1. PbTa8 (I4/mmm): r2SCAN (remark: doubtful: the cell's symmetry or starting geometry may have kept it from a lower structure) density of states within about 0.4 eV of the Fermi energy 0.891 states/eV per atom
2. lithium metaplumbate(010) slab (C2/c), 9.3 Å thick: LDA IP 5.64 eV
3. MoTi (Pmmn): mBEEF density of states within about 0.4 eV of the Fermi energy 0.970 states/eV per atom
4. Cd3S3TeZn (R3m), point defect Se_Te, substituted fraction x = 1/4: r2SCAN energy of substitution -0.66 eV
5. Fe2Ga3 (P-3m1), (0001) surface, 19.5 Å film: r2SCAN avg. NN distance rNN 2.427 angstrom, film thickness t from the outermost nuclear positions 18.82 angstrom, minimum interatomic distance 2.379 angstrom
6. As4CdGe2Zn (I-4): LC-ωPBE calculated bandgap 4.90 eV
7. SSe2Te2Zn5 (Cm): HSE06 calculated widest band gap in the vicinity of the Fermi level 2.016 eV, calculated HOMO-LUMO energy gap ΔEHL 2.016 eV
8. Bi2Se2Te (Immm): HSE06 calculated bandgap 0.92 eV; vs measured: Bi2Se2Te (alloy, R-3m): band gap = 0.25 eV (ARPES at 10-80 K)
9. AsMgPSn (I212121), point defect Ge_As, substituted fraction x = 1/8: r2SCAN unit-cell edge length a 5.989 angstrom, b 6.008 angstrom, lattice constant c 11.74 angstrom, average distance from the dopant site to its 4 nearest neighbors 2.664 angstrom, relative change in volume per atom 0.422 %
10. Nb6VPt (I4/mmm), (100) surface, 11.4 Å film: HSE06 calculated bandgap 0.00 eV
11. CrHf2N4Zr (Pmmm): PBEsol formation energy per atom -1.52 eV/atom
12. Cd4SnS5 (I4/mmm): r2SCAN density of states within about 0.2 eV of the Fermi energy 0.084 states/eV per atom
13. BiMg14Nb (P-6m2): HSE06 density of states within about 0.4 eV of the Fermi energy 0.416 states/eV per atom
14. O8Pb2Ti3(110) slab (C2/m), 16.0 Å thick: optPBE-vdW IP 5.55 eV
15. Pd3Nb6S16Br2 (P1), far pair: r²SCAN+D3(BJ) minimum Br–Br separation 5.161 angstrom
16. Ba3GeO (Pnma), (001) surface, 14.9 Å film: HSE06 IP 1.74 eV
17. Co2Ta (Fd-3m), point defect Mo_Ta, substituted fraction x = 1/8: HSE12 (remark: doubtful: the cells may be in different spin or electronic states, so their differences needn't come from the stated change) density of states within about 0.4 eV of the Fermi energy 0.385 states/eV per atom, DOS spin polarization near EF 31.15 %, net spin magnetization integrated over the cell 34.81 Bohr magnetons, highest spin magnetic moment among all atomic sites 2.222 Bohr magnetons
18. Mn2PtPd (Pmmm), (110) surface, 8.9 Å film: BLYP (remark: not the ground state; doubtful: it includes the strain energy of another functional's geometry) specific surface energy 0.74 J m⁻²
19. hexagonal magnesium diboride(10-11) slab, 12.7 Å thick: LDA work function φ 3.86 eV
20. Cl6RbScTl2 (R3): SOGGA11-X calculated widest band gap in the vicinity of the Fermi level 6.632 eV, calculated HOMO-LUMO energy gap ΔEHL 6.632 eV
21. Nb2Ru5Ti3(101) slab (P4/mmm), 12.0 Å thick: r2SCAN avg. NN distance rNN 2.576 angstrom, film thickness t from the outermost nuclear positions 11.38 angstrom, minimum interatomic distance 2.421 angstrom
22. Mg2NSnY (P4/mmm): TM density of states within about 0.4 eV of the Fermi energy 0.099 states/eV per atom
23. PdAuAgIn (I-4m2), Pt substituting for Pd, 1 in 8: PBEsol energy of substitution 0.28 eV
24. Co5Cr(010) slab (Cm), 7.4 Å thick: PBEsol (remark: doubtful: the cells may be in different spin or electronic states, so their differences needn't come from the stated change) work function φ 4.43 eV
25. BaIn4Ga3 (P4/mmm), neutral Ga-on-In antisite, 32-atom cell, from the pure elements: HSE06 (remark: doubtful: it includes the strain energy of another functional's geometry) E_form 0.01 eV
26. tetragonal tin monoxide, point defect Br_O, substituted fraction x = 1/16: HSE06 density of states within about 0.4 eV of the Fermi energy 0.097 states/eV per atom
27. Al2B2N3As (Cm), (010) surface, 4.0 Å film: PBEsol (remark: doubtful: a label or description may not fit the structure that was computed) density of states within about 0.2 eV of the Fermi energy 0.280 states/eV per atom
28. RhS2Te (R-3m): r2SCAN atomic volume 21.2 Å³/atom
29. Au7Cu2 (P-62m): r2SCAN (remark: doubtful) density of states within about 0.4 eV of the Fermi energy 0.293 states/eV per atom
30. AgHfMgZr (P4mm): HSE06 (remark: doubtful: it includes the strain energy of another functional's geometry) formation energy per atom -0.12 eV/atom
31. InSSc3 (R-3m), point defect Zn_In, substituted fraction x = 1/7: PBEsol energy of substitution 1.13 eV
32. scandium(III) sulfide (P-3m1), freestanding sheet, number of layers: 1: rev-vdW-DF2 formation energy per atom -1.99 eV/atom